Calculated properties

[DFT (PBEsol)] C₆Si₂Ta₃Zr (space group P3m1, no. 156): density of states within about 0.4 eV of the Fermi energy = 0.275 states/eV per atom
[r2SCAN+SOC] Al₈Ir₃Pt₂Rh₃ (space group Fmm2, no. 42), 43% unlike-species pairs, Fmm2 ordering: density of states within about 0.4 eV of the Fermi energy = 0.262 states/eV per atom
[r2SCAN+rVV10] Sn2CuO3 (space group P21/m): density of states within about 0.4 eV of the Fermi energy = 0.229 states/eV per atom, spin polarization near E_F = 14.72 %, maximum spin magnetic moment on a single atom = 0.214 Bohr magnetons
[GAM] Al₂O₉Sr₃Ti (space group P3̄m1, no. 164): density of states within about 0.4 eV of the Fermi energy = 0.578 states/eV per atom
[r2SCAN-L] Ni₇W₆ (space group R3̄m, no. 166), (0001)-plane biaxial strain: +1.5%, cell clamped out of plane: density of states within about 0.4 eV of the Fermi energy = 1.117 states/eV per atom
[DFT (PBEsol)] Se₇Sr₃V₂ (space group I4/mmm, no. 139), under 3 GPa pressure: density of states within about 0.4 eV of the Fermi energy = 0.590 states/eV per atom, spin polarization near E_F = 66.50 %, maximum spin magnetic moment on a single atom = 1.143 Bohr magnetons
[r2SCAN meta-GGA] AlMn₅Ni₆ (space group Immm, no. 71): density of states within about 0.4 eV of the Fermi energy = 0.513 states/eV per atom, spin polarization near E_F = -36.73 %, maximum spin magnetic moment on a single atom = 3.870 Bohr magnetons
[v2-sregTM] Al₁₀CuIr (space group Pmmm, no. 47), strained +6.75% in shear between [010] and [001]: density of states within about 0.4 eV of the Fermi energy = 0.337 states/eV per atom
[MS-B86bl] HfCoSi (space group Pnma), +2.4% biaxial strain in the (001) plane: density of states within about 0.4 eV of the Fermi energy = 0.664 states/eV per atom
[r2SCAN meta-GGA] In₂LaO₄ (space group Cmcm, no. 63): density of states within about 0.4 eV of the Fermi energy = 0.233 states/eV per atom, shear modulus (VRH average) = 45.67 GPa, VRH Young's modulus = 123.3 GPa, polycrystalline Poisson's ratio ν (Hill average) = 0.350, aggregate compressional wave velocity V_P = 5.256 km/s, polycrystalline transverse sound velocity = 2.526 km/s
[OFR2] Al₇As₆GaN₂ (space group Pm, no. 6): density of states within about 0.4 eV of the Fermi energy = 0.099 states/eV per atom
[r2SCAN meta-GGA] Sc2HfZr3Al6 (space group C2), Imm2 order with 33% unlike pairs: density of states within about 0.4 eV of the Fermi energy = 0.708 states/eV per atom
[r2SCAN-L] Ir₂MnTa (space group Pmmm, no. 47), +1.5% (001) biaxial strain (remark: not the ground state): density of states within about 0.4 eV of the Fermi energy = 0.747 states/eV per atom
[PBEsol+SOC] Cu₃Na₃NiO₆Zn₂ (space group P31m, no. 157): density of states within about 0.4 eV of the Fermi energy = 0.443 states/eV per atom, maximum spin magnetic moment on a single atom = 1.206 Bohr magnetons, maximum absolute site-resolved orbital moment m_orb = 0.222 Bohr magnetons
[r2SCAN meta-GGA] GaNi₉Sc₂ (space group P4/mmm, no. 123): density of states within about 0.4 eV of the Fermi energy = 0.631 states/eV per atom, spin polarization near E_F = -51.38 %, maximum spin magnetic moment on a single atom = 0.397 Bohr magnetons
[DFT-LDA] SrCa2Cr3Ni3P6 (space group F222): density of states within about 0.4 eV of the Fermi energy = 0.651 states/eV per atom
[DFT-LDA] Mo₃NbS₇Se (space group P3m1, no. 156): density of states within about 0.4 eV of the Fermi energy = 0.207 states/eV per atom
[MS2] BeHgPbSe₄ (space group Ama2, no. 40): density of states within about 0.4 eV of the Fermi energy = 0.302 states/eV per atom
[DFT (PBEsol)] Hf3Zr2TiPd6 (space group Cmm2): density of states within about 0.4 eV of the Fermi energy = 0.906 states/eV per atom
[PBEsol+SOC] Ge₆Mn₆Zr (space group P6/mmm, no. 191), parallel (FM) spin order: density of states within about 0.4 eV of the Fermi energy = 0.590 states/eV per atom, maximum spin magnetic moment on a single atom = 2.010 Bohr magnetons, maximum absolute site-resolved orbital moment m_orb = 0.024 Bohr magnetons; vs experiment: Ge6Mn6Zr (P6/mmm): ordered moment 2.06 μB (for Mn, 300 K, neutron powder diffraction)
[HSE06 hybrid DFT] CoIr₂PtSi₂ (space group P3m1, no. 156): density of states within about 0.4 eV of the Fermi energy = 0.251 states/eV per atom, spin polarization near E_F = -19.84 %, maximum spin magnetic moment on a single atom = 2.152 Bohr magnetons
[r2SCAN+D3(BJ)] simple cubic As (remark: doubtful): density of states within about 0.4 eV of the Fermi energy = 0.247 states/eV per atom
[DFT (PBEsol)] Ruddlesden–Popper O₇Sr₃V₂, +1.2% strain applied along the [100] axis: density of states within about 0.4 eV of the Fermi energy = 0.307 states/eV per atom, spin polarization near E_F = 2.35 %, maximum spin magnetic moment on a single atom = 0.052 Bohr magnetons
[HSE06 hybrid DFT] Ir3RuO8 (space group Immm): density of states within about 0.4 eV of the Fermi energy = 0.337 states/eV per atom